crystal, symmetry, observed, theory, birefringence Δn calculated with HSE06, refractive index from the HSE06 hybrid functional
Ge2TeS2, Cc, -, "HSE06, on the structure from r2SCAN+rVV10, of the electrons alone, at long wavelengths", 0.510, 2.450
Rb2Pd3S4, Fmmm, -, "HSE06, on the structure from r2SCAN+rVV10, of the electrons alone, at long wavelengths", 0.454, 2.375
Ga2GeO4, Ama2, -, "HSE06, on the structure from r2SCAN, of the electrons alone, at long wavelengths", 0.097, 1.841
PbS, Pnma, PbS (Fm-3m): refractive index 4 (at 1000 nm), "HSE06, on the structure from r2SCAN+rVV10, of the electrons alone, at long wavelengths", 0.376, 3.317
α-GeSe, -, refractive index 4.25 (at 589 nm), "HSE06, on the structure from r2SCAN+D4, of the electrons alone, at long wavelengths", 0.203, 3.429
Ga2Se5, C2/m, -, "HSE06, on the structure from r2SCAN+rVV10, of the electrons alone, at long wavelengths", 1.205, 2.962
MgCdO2, R-3m, -, "HSE06, on the structure from r2SCAN, of the electrons alone, at long wavelengths", 0.032, 1.995
pyrite-type MgTe2, -, -, "HSE06, on the structure from r2SCAN, of the electrons alone, at long wavelengths", 0.000, 2.884
NdGaO3, P63cm, -, "HSE06, on the structure from r2SCAN, of the electrons alone, at long wavelengths", 0.007, 1.958
Ba2ZnO3, C2/c, -, "HSE06, on the structure from r2SCAN, of the electrons alone, at long wavelengths", 0.040, 1.946
CdAlSbS, Cc, -, "HSE06, on the structure from r2SCAN+rVV10, of the electrons alone, at long wavelengths", 0.050, 2.807
SrAs2O6, P-31m, -, "HSE06, on the structure from r2SCAN, of the electrons alone, at long wavelengths", 0.149, 1.778
scheelite ZrGeO4, -, -, "HSE06, on the structure from r2SCAN, of the electrons alone, at long wavelengths", 0.054, 2.071
Bi2Se2S, Pnma, -, "HSE06, on the structure from r2SCAN+rVV10, of the electrons alone, at long wavelengths", 0.524, 3.678
BaHf(PO4)2, C2/m, -, "HSE06, on the structure from r2SCAN, of the electrons alone, at long wavelengths", 0.019, 1.651
ZnAlPS, R3m, -, "HSE06, on the structure from r2SCAN, of the electrons alone, at long wavelengths", 0.004, 2.475
ScO2, C2/m, -, "HSE06, on the structure from r2SCAN, of the electrons alone, at long wavelengths", 0.176, 2.022
AlTa2O6, P42/mnm, -, "HSE06, on the structure from r2SCAN, of the electrons alone, at long wavelengths", 0.819, 2.428
KAlTe2, I4/mcm, -, "HSE06, on the structure from r2SCAN+rVV10, of the electrons alone, at long wavelengths", 0.281, 2.388
Y4Ga2O9, P21/c, -, "HSE06, on the structure from r2SCAN, of the electrons alone, at long wavelengths", 0.028, 1.852
As4S10, R3c, As4S10 (amorphous): refractive index 2.2 (at 633 nm), "HSE06, on the structure from r2SCAN, of the electrons alone, at long wavelengths", 0.025, 1.948
InSbS, C2/m, -, "HSE06, on the structure from r2SCAN+rVV10, of the electrons alone, at long wavelengths", 0.515, 2.826
Ca5Si2N6, C2/c, -, "HSE06, on the structure from r2SCAN, of the electrons alone, at long wavelengths", 0.037, 2.127
cubic Sc2O3, -, "refractive index 1.9943 (single crystal, at 589.3 nm, small-prism refractometry)", "HSE06, on the structure from r2SCAN, of the electrons alone, at long wavelengths", 0.000, 1.982